DFT results

With DFT-PBEsol, we obtain for MnSr2Te2F2 [P-4m2] a calculated max. energy gap near E_F of 1.104 eV and a calculated energy gap between occupied and unoccupied states of 1.104 eV.

With r²SCAN0, we obtain for tin incorporated on the phosphorus sublattice in InNa3P2O8 [C2/m] (on 1 of 8 sublattice sites) (remark: doubtful) a calculated max. energy gap near E_F of 3.869 eV.

In the lab, BeSe (F-43m) shows a band gap of 4.3 eV (adamantine, 300 K). Calculations on zinc-blende BeSe [F-43m] with DFT-PBEsol yield a calculated max. energy gap near E_F of 2.466 eV and a calculated energy gap between occupied and unoccupied states of 2.466 eV.

Calculations on a neutral selenium vacancy defect (site 3 of 4) in In8TeS3Se4 [Pm] (supercell of 32 atoms) with r²SCAN+D3(BJ) yield a calculated max. energy gap near E_F of 0.578 eV and a calculated energy gap between occupied and unoccupied states of 0.578 eV.

Calculations on aluminum incorporated on the gallium sublattice in GaScSr2O5 [Cm] (on 1 of 4 sublattice sites) with DFT-PBEsol (remark: doubtful: it relaxed to a cell whose proportions differ from the given one's by over 8%) yield a calculated max. energy gap near E_F of 2.921 eV and a calculated energy gap between occupied and unoccupied states of 2.921 eV.

Experimentally, YTaO4 (C2/c) has an optical gap of 5.0 eV (single crystal, absorption edge from Tauc plots of polarized transmittance). Calculations on M-yttrium tantalate with GW (G0W0@r²SCAN) yield a calculated max. energy gap near E_F of 5.986 eV and a calculated energy gap between occupied and unoccupied states of 5.986 eV.

Calculations on phosphorus incorporated on the arsenic sublattice in Zn3AsCl3 [Pm] (on 1 of 4 sublattice sites) with DD-r²SCANH yield a calculated max. energy gap near E_F of 3.128 eV and a calculated energy gap between occupied and unoccupied states of 3.128 eV.

With HSEsol, we obtain for K2SiH6 [P-3m1] a calculated max. energy gap near E_F of 2.564 eV and a calculated energy gap between occupied and unoccupied states of 2.564 eV.

Calculations on Zn3CdMg3O7 [Cm] with DFT (LDA) yield a calculated max. energy gap near E_F of 1.316 eV and a calculated energy gap between occupied and unoccupied states of 1.316 eV.

Calculations on PdCa4N2 [Cmcm] with hybrid DFT (HSE06) yield a calculated max. energy gap near E_F of 0.684 eV and a calculated energy gap between occupied and unoccupied states of 0.684 eV.

Calculations on Sn2TlAgCl6 [P1] with hybrid DFT (HSE06) yield a calculated max. energy gap near E_F of 3.938 eV and a calculated energy gap between occupied and unoccupied states of 3.938 eV.

Calculations on Ga2In3P2Sb3 [C2] with GW (G0W0@HSE06) yield a calculated max. energy gap near E_F of 0.886 eV and a calculated energy gap between occupied and unoccupied states of 0.886 eV.

When InAs (wurtzite, P63mc) is measured, the band gap is 0.44 eV (nanostructure, 300 K, polarized photocurrent spectroscopy). With DFT-PBEsol, we obtain for Ta substituting for In in wurtzite InAs [P63mc] (12.5% Ta) a calculated max. energy gap near E_F of 0.307 eV and a calculated energy gap between occupied and unoccupied states of 0.000 eV.

Measurements on P3N5 (amorphous) find an optical gap of 5.1 eV (film, approximate value). With r²SCAN+D3(BJ)-ATM, we obtain for O substituting for N (site 2 of 3) in α-P3N5 [C2/c] (1 in 20) a calculated max. energy gap near E_F of 1.752 eV and a calculated energy gap between occupied and unoccupied states of 1.752 eV.

With hybrid DFT (HSE06), we obtain for a neutral tellurium vacancy defect (next to 4 Hg) in Hg2Cd3MgTe6 [P3m1] (supercell of 36 atoms) a calculated max. energy gap near E_F of 0.779 eV and a calculated energy gap between occupied and unoccupied states of 0.779 eV.

Experiment gives undoped RuGe (B20 cubic, P213) a band gap of 0.15 eV (ceramic, electrical resistivity). Calculations on cobalt incorporated on the ruthenium sublattice in FeSi-type RuGe (on 1 of 16 sublattice sites) with hybrid DFT (HSE06) yield a calculated max. energy gap near E_F of 0.363 eV, a calculated energy gap between occupied and unoccupied states of 0.000 eV, a total spin moment per cell of 1 μ_B and a largest on-site spin moment of 1.647 μ_B.

Calculations on CdMg7Ge4O16 [Cmm2] (closely spaced impurity pair) with DFT (r2SCAN) yield a calculated max. energy gap near E_F of 3.354 eV and a calculated energy gap between occupied and unoccupied states of 3.354 eV.

Calculations on InSiTe3 [P-31m] with r²SCAN0 yield a calculated max. energy gap near E_F of 1.925 eV and a calculated energy gap between occupied and unoccupied states of 1.925 eV.

Calculations on sulfur incorporated on the oxygen sublattice (next to 1 Ga and 2 Ge) in alpha-Ga4GeO8 [C2/m] (on 1 of 24 sublattice sites) with hybrid DFT (HSE06) yield a calculated max. energy gap near E_F of 3.777 eV and a calculated energy gap between occupied and unoccupied states of 3.777 eV.

With GW (G0W0@r²SCAN), we obtain for hafnium incorporated on the magnesium sublattice in magnesium acetylide [P4_2/mnm] (on 1 of 16 sublattice sites) a calculated max. energy gap near E_F of 2.653 eV and a calculated energy gap between occupied and unoccupied states of 1.054 eV.

Calculations on Si substituting for P (site 1 of 5) in GaAl5P5As [Pm] (1 in 10) with hybrid DFT (HSE06) yield a calculated max. energy gap near E_F of 1.475 eV and a calculated energy gap between occupied and unoccupied states of 0.000 eV.

Calculations on gold incorporated on the silver sublattice (3-fold site) in Ag3SiF7 [Cm] (on 1 of 9 sublattice sites) with MS1 yield a calculated max. energy gap near E_F of 1.442 eV and a calculated energy gap between occupied and unoccupied states of 1.442 eV.

Calculations on Br substituting for Se (site 2 of 2) in Zn4SSeTe2 [R3m] (1 in 6) with hybrid DFT (HSE06) (remark: doubtful) yield a calculated max. energy gap near E_F of 0.978 eV.

Calculations on chlorine incorporated on the sulfur sublattice (site 5 of 5) in Zn4Cd4S5Te3 [P3m1] (on 1 of 15 sublattice sites) with hybrid DFT (HSE06) yield a calculated max. energy gap near E_F of 0.265 eV and a calculated energy gap between occupied and unoccupied states of 0.000 eV.

Calculations on a neutral boron interstitial defect in Mn2CaNAs [Cmcm] (supercell of 30 atoms) with hybrid DFT (HSE06) yield a calculated max. energy gap near E_F of 0.602 eV, a calculated energy gap between occupied and unoccupied states of 0.602 eV, a total spin moment per cell of 1 μ_B and a largest on-site spin moment of 3.629 μ_B.

When undoped Ag2CO3 (monoclinic, P21/m) is measured, the band gap is 2.36 eV (powder, UV-vis diffuse reflectance). With PBEsol+D3, we obtain for Zn substituting for Ag in Ag2CO3 [P21/m] (1 in 12) a calculated max. energy gap near E_F of 0.341 eV and a calculated energy gap between occupied and unoccupied states of 0.000 eV.

With GW (G0W0@r²SCAN), we obtain for Sr substituting for Ca (8-fold site) in Ca3C3Cl2 [Cmcm] (1 in 12) a calculated max. energy gap near E_F of 2.663 eV and a calculated energy gap between occupied and unoccupied states of 2.663 eV.

Calculations on a neutral fluorine vacancy defect (site 1 of 3) in ZnMn3F8 [C222] (supercell of 36 atoms) with CAM-B3LYP (remark: not the ground state; doubtful) yield a calculated max. energy gap near E_F of 4.414 eV.

With TASK, we obtain for silicon incorporated on the oxygen sublattice in cadmium indate [I4_1/amd] (on 1 of 16 sublattice sites) a calculated max. energy gap near E_F of 1.016 eV and a calculated energy gap between occupied and unoccupied states of 0.328 eV.

Experimentally, Zn2In2S5 (R3m) has a band gap of 2.7 eV (IIIa, 300 K, direct, E perpendicular to c, absorption). With HSE06+D3(BJ), we obtain for Zn2In2S5 [R3m] a calculated max. energy gap near E_F of 0.923 eV and a calculated energy gap between occupied and unoccupied states of 0.923 eV.

With HLE16, we obtain for GaNbF6 [P312] a calculated max. energy gap near E_F of 2.109 eV and a calculated energy gap between occupied and unoccupied states of 2.109 eV.

Calculations on ordered Ga0.75Al0.25P [P-1] with BEEF-vdW yield a calculated max. energy gap near E_F of 0.851 eV and a calculated energy gap between occupied and unoccupied states of 0.851 eV.